Benchmark for NaRuF6 (R-3)

Lattice constant c. Calculations give 14.74 Å with r2SCAN. In the lab it is 14.77 Å (powder XRD).